First-principles data

Compound, Symmetry, System, Theory, Remark, Static permittivity, experiment
In₂AlGaP₃As, Pmm2, under 3 GPa, r2SCAN meta-GGA, -, 11.5, -
alpha-PbO2-type SnO2, Pbcn, -0.75% uniaxial strain along [100], DFT (PBEsol), doubtful, 13.0, unstrained SnO2 (P42/mnm): static permittivity 9 (ceramic)
3R-MoSSe, -, "(0001) biaxial strain, ε∥ = +2%, ε⊥ = 0", PBE+D3(BJ), -, 14.5, -
SnSi₂O₆, C2/c, "(100) biaxial strain, ε∥ = +1%, ε⊥ = 0", DFT (PBEsol), -, 7.1, -
Janus SnSSe, -, under 1.5 GPa, PBE+D3(BJ), doubtful, 19.6, -
CuAu-ordered Ga₀.₅Al₀.₅N, -, -, DFT-LDA, -, 9.0, -
ordered AlP₀.₅As₀.₅, Pm, under uniaxial strain of +1.6% in the [010] direction, DFT (PBE), -, 11.1, -
PbSiC₂, P-4m2, at the lattice parameters of SnSiC₂, DFT (PBE), -, 15.2, -
LiOH, P4/nmm, -1% isotropic strain within the (001) plane, PBE+D3(BJ), -, 7.2, -
Ag₃VO₄, C2/c, -1.5% isotropic strain within the (001) plane, r2SCAN meta-GGA, -, 10.5, "unstrained Ag3VO4 (C2/c): static permittivity 13 (polycrystal, 92% dense, 298 K, AC impedance spectroscopy)"
ordered W₀.₅Mo₀.₅S₂, Pm, -1% isotropic strain within the (001) plane, PBE+D3(BJ), -, 12.4, -
NaMgBO₃, C2/c, under uniaxial strain of +0.5% in the [100] direction, DFT (PBE), -, 8.9, -